First-principles data

When HgGaF5 (C2/c) is calculated with G0W0 with the Bethe-Salpeter equation (from r²SCAN) (remark: estimated for the indirect exciton, with the direct one at 4.97 eV), the calculated optical gap by G0W0 and the Bethe-Salpeter equation is 4.87 eV. We ran G0W0 with the Bethe-Salpeter equation (from r²SCAN) on BaMo3O10 (barium trimolybdate) (P2_1/c, monoclinic) and found that its calculated optical gap by G0W0 and the Bethe-Salpeter equation is 3.47 eV, its energy of the lowest direct exciton by G0W0 and the Bethe-Salpeter equation is 3.50 eV and its calculated binding energy of the exciton that the optical gap counts is 0.92 eV. When ilmenite-type calcium stannate is calculated with G0W0 with the Bethe-Salpeter equation (from r²SCAN) (remark: estimated for the indirect exciton, with the direct one at 5.33 eV), the calculated optical gap by G0W0 and the Bethe-Salpeter equation is 5.03 eV. In the lab, it shows a band gap of 4.4 eV (powder, optical absorption). We ran G0W0 with the Bethe-Salpeter equation (from r²SCAN) on Ba2GeS4 (Pnma, orthorhombic) and found that its calculated optical gap by G0W0 and the Bethe-Salpeter equation is 3.74 eV, its energy of the lowest direct exciton by G0W0 and the Bethe-Salpeter equation is 3.74 eV and its calculated binding energy of the exciton that the optical gap counts is 0.32 eV. We ran G0W0 with the Wannier-Mott model (from r²SCAN) on LiAlTe2 (lithium aluminum telluride) (I-42d, tetragonal) (remark: with the binding by the Wannier-Mott model) and found that its calculated optical gap by G0W0 and the Bethe-Salpeter equation is 3.70 eV. When ordered Rb0.75K0.25BF4 (Pm, monoclinic) is calculated with G0W0 with the Bethe-Salpeter equation (from r²SCAN), the calculated optical gap by G0W0 and the Bethe-Salpeter equation is 11.70 eV, the energy of the lowest direct exciton by G0W0 and the Bethe-Salpeter equation is 11.71 eV and the calculated binding energy of the exciton that the optical gap counts is 1.80 eV. We ran G0W0 with the Bethe-Salpeter equation (from r²SCAN) on cubic cesium hexabromostannate and found that its calculated optical gap by G0W0 and the Bethe-Salpeter equation is 2.97 eV, its energy of the lowest direct exciton by G0W0 and the Bethe-Salpeter equation is 2.98 eV and its calculated binding energy of the exciton that the optical gap counts is 0.62 eV. We ran G0W0 with the Bethe-Salpeter equation (from r²SCAN) on β-boron oxide (Cmc2_1, orthorhombic) (remark: estimated for the indirect exciton, with the direct one at 11.39 eV) and found that its calculated optical gap by G0W0 and the Bethe-Salpeter equation is 11.13 eV. Experiment gives B2O3 (phase not stated) a band gap of 9.0 eV. When RbSc(CO3)2 (C2/c) is calculated with G0W0 with the Bethe-Salpeter equation (from r²SCAN) (remark: estimated for the indirect exciton, with the direct one at 5.80 eV), the calculated optical gap by G0W0 and the Bethe-Salpeter equation is 5.52 eV. We ran G0W0 with the Bethe-Salpeter equation (from r²SCAN) on Mg2AlNbO6 (R3, rhombohedral) (remark: estimated for the indirect exciton, with the direct one at 4.72 eV) and found that its calculated optical gap by G0W0 and the Bethe-Salpeter equation is 4.63 eV.